1. ScAuGa in P63mc: DFT (r2SCAN) E$_f$ -0.81 eV atom⁻¹
2. antifluorite Na2Se in Fm-3m, -1% biaxial strain in the (110) plane: DFT (LDA) E(ε) − E(0) 0.841 meV atom⁻¹, average in-plane stress (tensile positive) -0.554 GPa
3. C3 Hf2 Ti1 in P-3m1, No. 164: DFT-PBE volume per atom 11.9 Å3/atom
4. Au (gold): DFT-PBE electronic DOS in a window of about ±0.2 eV centered on the Fermi energy 0.291 states/eV per atom, average v$_F$ 13.29 10⁵ m/s, G$_{Hill}$ 19.11 GPa, polycrystalline Young's modulus (Hill) 54.86 GPa, single-crystal elastic constant C11 156.2 GPa, single-crystal elastic constant C12 134.0 GPa; vs observed: shear modulus 27.6 GPa, Young's modulus 80 GPa (fcc, 293 K), C11 192.3 GPa (fcc, 300 K), C12 162 GPa (cubic, single crystal, 298 K, adiabatic)
5. zinc-blende ZnSe in F-43m, -1% uniaxial strain along [111]: DFT-PBE volume per atom 24.2 Å3/atom; vs observed: unstrained ZnSe (F-43m): volume 22.55 Å³/atom (diffraction)
6. NaTaN2 in R-3m: DFT (r2SCAN) effective mass of electrons 0.61 m₀
7. Hf2 N4 Ti1 Zr1 in P4mm, No. 99: SevenNet-l3i5 (machine-learned potential) E$_f$ -1.74 eV atom⁻¹
8. AuIn2 in Fm-3m, at 4 GPa: DFT-PBEsol electron-phonon coupling constant λ 0.335, average distance an electron travels between collisions at 300 K 18.46 nm
9. Mo2 Nb1 Zr1 in Fm-3m, No. 225: DFT-PBEsol bulk elastic modulus 195 GPa
10. C15 yttrium dialuminide: DFT-PBE lowest zone-center optical phonon frequency (negative if imaginary) 154.5 cm^-1
11. rock-salt LiCl in Fm-3m: DFT-PBE v$_L$ (polycrystal) 5.349 km/s, transverse elastic wave velocity in the polycrystal 3.144 km/s, Debye temperature from elastic wave velocities 403.0 K; vs observed: longitudinal speed of sound 5.26 km/s (298 K), transverse speed of sound 3.108 km/s (rock salt, 300 K, Hill average of single-crystal constants, ultrasonic pulse), Debye temperature 420 K
12. Sc2NiPdSb2 in P-4m2: DFT-PBEsol bulk elastic modulus 113 GPa